Calculated properties

Within DFT (PBE), RhCuAl2 intermetallic [P4/mmm] is found to have a density ρ of 6.755 g cm⁻³, an average nearest-neighbor distance of 2.600 Å, a unit cell dimension a of 3.000 Å, a unit-cell edge length c of 6.019 Å and a mean distance between the rhodium site and the 8 closest atoms of 2.602 Å.
the lithium aluminum oxide LiAlO2 [P6_3/mmc] was studied in DFT (PBE), where its lowest q = 0 optical phonon frequency ν_opt (minus sign if imaginary) equals -222.8 cm-1.
Within PET-OMAD-S (machine-learned potential), GaAlAs2 [P3m1] is found to have a Voigt–Reuss–Hill shear modulus of 35.61 GPa, an aggregate Young's modulus Y (VRH) of 90.91 GPa, a stiffness matrix element C11 of 119.6 GPa, a stiffness matrix element C12 of 50.61 GPa, a stiffness matrix element C13 of 31.90 GPa and a stiffness matrix element C33 of 142.4 GPa.
Ti2TaWCo8 [R3m] (+2% biaxial strain in the (0001) plane) was studied in DFT (PBE), where its computed Eg equals 0.00 eV.
the aluminum tantalum nitride Al3Ta3N8 [P-6] was studied in DFT (LDA), where its V/N equals 13.7 A^3/atom.
Within DFT (r2SCAN), the hafnium tungsten titanium oxide HfWTi2O8 [Pm] (-1.5% uniaxial strain parallel to [100]) is found to have a V/N of 11.2 A^3/atom.
Within DFT (PBE), Ti2SiGe [Pmmm] (+1.5% biaxial strain in the (001) plane) is found to have a density of electronic states g(E) within roughly 0.2 eV on either side of the Fermi level of 0.600 states/eV per atom, a mean carrier speed at the Fermi energy of 3.808 10⁵ m/s, a strain energy of 4.193 meV/atom and an average of the two in-plane principal stresses (tension taken as positive) of 2.510 GPa.
the titanium molybdenum nitride TiMoN2 [P-3m1] (using the ZrMoN2 cell parameters) was studied in DFT (PBE) (remark: doubtful), where its density of electronic states g(E) within roughly 0.2 eV on either side of the Fermi level equals 0.348 states/eV per atom.
Within DFT (r2SCAN), SnPb2Si3Ge6 [P31m] ((0001) in-plane biaxial strain of -1.6%) is found to have a strain energy of 6.266 meV/atom and an average of the two in-plane principal stresses (tension taken as positive) of -2.493 GPa.
Within DFT (PBEsol), Mn2Fe2Co intermetallic [Cm] ((001) in-plane biaxial strain of +1.2%) (remark: doubtful) is found to have a density of electronic states g(E) within roughly 0.2 eV on either side of the Fermi level of 1.459 states/eV per atom, a spin polarization near the Fermi level of -10.68 %, a maximum spin magnetic moment on a single atom of 1.231 μ_B, a strain energy of 3.670 meV/atom and an average of the two in-plane principal stresses (tension taken as positive) of 4.953 GPa.
CuSn3O4 [P4mm] was studied in r2SCAN+rVV10, where its density of electronic states g(E) within roughly 0.2 eV on either side of the Fermi level equals 0.196 states/eV per atom.
hexagonal Na3Sb [P63/mmc] (at 1.5 GPa) was studied in DFT (r2SCAN), where its computed Eg equals 1.18 eV. Experiment gives Na3Sb (α, P63/mmc) at ambient pressure a band gap of 1.1 eV.
Within Stillinger-Weber (force field), zinc blende CdS [F-43m] (+2% uniaxial strain parallel to [111]) is found to have a V/N of 25.1 A^3/atom. In the lab, unstrained CdS (F-43m) shows a volume of 24.81 Å³/atom (diffraction).
Within MACE-MPA-0 (machine-learned potential), AgPd2AuSb2 [P3m1] is found to have a V/N of 19.2 A^3/atom.
Pb2TiSnO6 [Pmm2] was studied in DFT (r2SCAN), where its directional harmonic mean hole mass ⟨1/mh*⟩⁻¹ equals 0.594 m_e.
Within DFT (PBE), the scandium indium oxide ScInO3 [P6_3/mmc] (under an applied pressure of 9 GPa) is found to have a computed Eg of 2.19 eV.